Formula; Symmetry; Case; Functional; Atomic volume [Å3/atom]; measured
Zr₂O₃S; Pmm2; -1% biaxial strain in the (001) plane; PET-OMat-S (machine-learned potential); 17; -
Cu3Au-type ScPt₃; -; -; LDA; 15; volume 15.50 Å³/atom (diffraction)
Cu₄PAs; P4mm; -; PBEsol; 13; -
CaPbTi2O6; P4mm; at 5 GPa; PBE; 12; -